| Compound | Space group | System | measured | Functional | Remark | Result |
|---|---|---|---|---|---|---|
| SrZnBi₂ | I4/mmm, #139 | wavelength: 677, thickness: 10 | - | r2SCAN, for the best-conducting or the mean polarisation | above a zero of ε1 at 1.56 eV that is too damped to count | lowest plasmon excitation energy (polarization-averaged or polarized along the best-conducting direction) 12.46 eV |
| YTh3C3O | Pm-3m | - | - | r²SCAN | - | net spin moment 0.00 μB per atom |
| Ta₂O₅ | C2/m, #12 | temperature: 300 | Ta2O5 (phase not stated): thermal conductivity = 0.12 W/(m K) (cross-plane, 0.5-2.0 um sputtered film on silicon) | Boltzmann equation in PET-MAD, on a structure that the potential relaxed and DFT didn't | - | directionally averaged lattice contribution to the thermal conductivity at 300 K (MLFF + BTE) 8.81 W/(m·K); largest principal value of the lattice thermal conductivity tensor at 300 K (machine learning interatomic potential, phonon BTE) 14.86 W/(m·K); lattice thermal conductivity along the least conductive direction at 300 K (BTE, machine-learned potential) 4.07 W/(m·K); max/min LTC anisotropy at 300 K (MLIP-BTE) 3.65; average lattice thermal conductivity without isotope scattering at 300 K from the Boltzmann transport equation with a machine-learned interatomic potential 8.82 W/(m·K); avg. phonon linewidth/frequency (300 K, BTE, ML potential) 4.1 % |
| LiSr₂MnH₆ | P3̄m1, #164 | - | - | HSE06 | - | computed bandgap energy 3.16 eV |
| Pd₂Be | I4/mmm, #139 | - | - | r²SCAN | - | charge-current spin polarization Pj (majority spin positive) 0.0 %; ωp,min over all directions 6.62 eV; max. eigenvalue of the ωp tensor 7.41 eV; resistivity–mean free path product 9.1 10⁻¹⁶ Ω m²; minimum ρλ over the transport axes 8.7 10⁻¹⁶ Ω m²; ρ0λ along the worst transport axis 10.0 10⁻¹⁶ Ω m² |
| Ba₂TiSnO₆ | P4mm, #99 | - | - | r²SCAN | - | computed Kane energy at the minimum direct band gap 0.00 eV |
| ScB3C3 | P6322 | - | - | r2SCAN+rVV10 | - | net spin moment 0.00 μB per atom |
| HgAs2O6 | P-31m | - | - | r²SCAN | - | static εr 12.8 |
| Rh₄Hg₃Sn | Im3̄m, #229 | - | - | linear response in PBEsol | - | total EPC strength 0.10 |
| Ac₂Br₃ClF₂ | P3m1, #156 | - | - | r2SCAN+rVV10 | - | computed bandgap energy 4.86 eV |
| GaGe₂Te | P3̄m1, #164 | - | - | r2SCAN+D4 | - | net spin moment 0.00 μB per atom |
| Hg₂GeS₄ | P4̄2m, #111 | - | - | r²SCAN | - | net spin moment 0.00 μB per atom |
| PbLa₃BiO₄(SO₄)S₂ | Cc, #9 | - | - | r²SCAN | - | net spin moment 0.00 μB per atom |
| Ti₃O₅ | C2/m, #12 | - | volume = 10.93 Å³/atom (diffraction) | r²SCAN | - | volume per atom 10.8 Å³/atom |
| Nb₂CS MAX phase | - | - | - | phonons alone in PBEsol, at 300 K | - | electronic mean free path ℓ at T = 300 K 4.8 nm |
| KCuThTeS₂ | Cmcm, #63 | - | - | r²SCAN | - | static εr 11.1 |
| ordered AgTe₀.₂₅S₁.₇₅ | R3, #146 | - | - | r²SCAN | - | net spin moment 0.00 μB per atom |
| Ta2AuN | P-6m2 | - | - | phonons alone in PBEsol, at 300 K | - | electronic mean free path ℓ at T = 300 K 10.5 nm |
| La₄Sn₃Sb₈ | Amm2, #38 | - | - | r2SCAN+rVV10 | - | net spin moment 0.00 μB per atom |
| ZrTi₂S₆ | P3̄1m, #162 | - | - | r²SCAN | - | ε_inf 12.23 |
| ferroelectric NaNO₂ | - | - | - | G0W0 from r2SCAN | - | energy difference between the lowest direct and fundamental quasiparticle gaps (G₀W₀, r²SCAN starting point) 0.19 eV |
| K₂Ge₂Si₂O₇ | P3̄m1, #164 | - | - | r²SCAN | - | volume per atom 14.8 Å³/atom |
| LaZn₂P₂ | P3̄m1, #164 | - | - | r²SCAN | - | net spin moment 0.00 μB per atom |
| Mg₂TlGa | Fm3̄m, #225 | - | - | PBEsol | - | ΔEf -0.08 eV/atom |
| Bi₄Au₂O₉ | P4̄2₁c, #114 | - | - | r2SCAN+rVV10 | - | net spin moment 0.00 μB per atom |
| NiGa₅ | I4/mcm, #140 | - | - | r²SCAN | - | volume per atom 15.8 Å³/atom |
| La₂MgTiO₆ | P2₁/m, #11 | - | La2MgTiO6 (P21/c): highest zone-centre phonon = 722.2 cm⁻¹ (powder, Raman) | PBEsol | without LO-TO splitting | ω_max(Γ) 708 cm-1 |
| cuprostibite (Cu₂Sb) | - | - | - | r²SCAN | - | flat-surface solar absorptance 37 %; plasmonic quality factor −ε1/ε2 at 555 nm 0.00; reflectivity R(λ = 555 nm) 52 %; luminous transmittance in daylight (10 nm film) 23 %; polarization-dependent reflectance difference (555 nm) 2 points; second-highest principal plasma energy divided by the highest 1 |
| Mg₃MoN₄ | I4̄3m, #217 | - | - | r²SCAN | - | density ρ 4.62 g/cm^3; cohesion energy 4.64 eV/atom |
| KNa2Cu3Sb2 | R-3m | temperature: 300, doping: 20 | - | a constant relaxation time in r2SCAN | - | thermopower at 300 K for electron doping of 10²⁰ cm⁻³ within the constant scattering time approximation -122 uV/K; Seebeck coefficient at 300 K and a hole concentration of 10²⁰ cm⁻³ in the constant relaxation time approximation 117 uV/K |
| AgScS₂ | P6₃mc, #186 | - | - | r2SCAN+rVV10 | - | ΔEf -1.43 eV/atom |
| Cu₂AuVSe₄ | P4̄2m, #111 | - | - | r²SCAN | without LO-TO splitting | ω_max(Γ) 331 cm-1 |